Simulation summary

- Si5Ge4Sn [Imm2], +1.2% uniaxial strain along [001]: r2SCAN calculated E$_{g}$ (direct) 0.289 eV
- C20F18 [C2]: PBEsol+D3(BJ) calculated E$_{g}$ (direct) 3.325 eV
- Pb6CdSnS8 [P2/m]: GAM calculated E$_{g}$ (direct) 0.469 eV
- YScTl2Te4 [P2/m]: B3LYP calculated E$_{g}$ (direct) 1.376 eV
- tetragonal copper aluminium disulphide [P4$_{2}$/m, No. 84]: WC (remark: doubtful: it relaxed to a cell whose proportions differ from the given one's by over 8%) calculated E$_{g}$ (direct) 3.014 eV [lab value: CuAlS2 (chalcopyrite, I-42d): band gap 3.5 eV (298 K)]
- monoclinic In$_{5}$GaSe$_{6}$ [Cm, No. 8], +2% biaxial strain in the (001) plane: N12-SX calculated E$_{g}$ (direct) 0.895 eV
- 21R-SiC [R3m], -3% uniaxial strain along [1-100], other dimensions held: PBEsol calculated E$_{g}$ (direct) 2.763 eV [lab value: unstrained SiC (cubic, F-43m): smallest direct gap 6.0 eV (300 K)]
- monoclinic BaPbHgO$_{2}$Cl$_{2}$ [Cm, No. 8]: HLE17 calculated E$_{g}$ (direct) 3.862 eV
- monoclinic Ti$_{2}$P$_{2}$O$_{9}$ [P2$_{1}$/c, No. 14], +1.6% uniaxial strain along [010]: LDA calculated E$_{g}$ (direct) 2.973 eV
- orthorhombic CdHg$_{4}$STe$_{4}$ [Imm2, No. 44], on the lattice of MgHg4STe4: HSE06 calculated E$_{g}$ (direct) 0.158 eV
- TlCu3Se2 [C2/m], +3% biaxial strain in the (001) plane, other dimensions held: r²SCAN50 calculated E$_{g}$ (direct) 3.416 eV, E(ε) − E(0) 10.19 meV atom⁻¹, average of the two in-plane principal stresses (tension taken as positive) 2.484 GPa
- monoclinic Cs$_{2}$CdSbH [P2$_{1}$/m, No. 11], on the lattice of Cs2CdAsH: PBEsol calculated E$_{g}$ (direct) 1.079 eV
- trigonal MgPb$_{3}$Sn$_{2}$Se$_{6}$ [P3m1, No. 156], +2% uniaxial strain along [11-20], other dimensions held: SCAN calculated E$_{g}$ (direct) 0.306 eV
- orthorhombic Ta$_{2}$MoO$_{8}$ [Cmm2, No. 35], +0.8% biaxial strain in the (100) plane: r2SCAN calculated E$_{g}$ (direct) 1.863 eV
- tetragonal Zr$_{3}$TiO$_{8}$ [I$\bar{4}$2m, No. 121], +1.6% biaxial strain in the (001) plane: GW (G₀W₀@r²SCAN) calculated E$_{g}$ (direct) 5.225 eV
- SnO [Pmn21]: LDA calculated E$_{g}$ (direct) 2.053 eV [lab value: SnO (P4/nmm): smallest direct gap 2.5 eV]
- trigonal Cd$_{2}$Be$_{4}$Se$_{3}$Te$_{3}$ [P3m1, No. 156], +0.8% biaxial strain in the (0001) plane: HSE06 calculated E$_{g}$ (direct) 1.351 eV, E(ε) − E(0) 0.928 meV atom⁻¹, average of the two in-plane principal stresses (tension taken as positive) 0.859 GPa
- BN [F-43m]: PBE0 calculated E$_{g}$ (direct) 11.29 eV [lab value: BN (hexagonal (layered), P63/mmc): smallest direct gap 6.42 eV (film, 300 K, photocurrent excitation spectroscopy)]
- orthorhombic magnesium indate [Cmce, No. 64]: HSE06 calculated E$_{g}$ (direct) 2.263 eV, hole effective mass m$_{h}$* harmonically averaged over directions 0.856 m0
- monoclinic MgCd$_{3}$Zn$_{2}$O$_{6}$ [Cm, No. 8]: HSE06 calculated E$_{g}$ (direct) 1.810 eV
- BaTl2Se2O8 [R-3m]: optB88-vdW calculated E$_{g}$ (direct) 4.082 eV
- orthorhombic Ba$_{2}$Al$_{2}$O$_{5}$ [Immm, No. 71]: HSE06 calculated E$_{g}$ (direct) 3.863 eV
- monoclinic InPS [C2/m, No. 12]: LDA+SOC calculated E$_{g}$ (direct) 0.863 eV
- tetragonal KLaZrSnO$_{6}$ [I$\bar{4}$, No. 82], +1% biaxial strain in the (110) plane: r2SCAN calculated E$_{g}$ (direct) 4.376 eV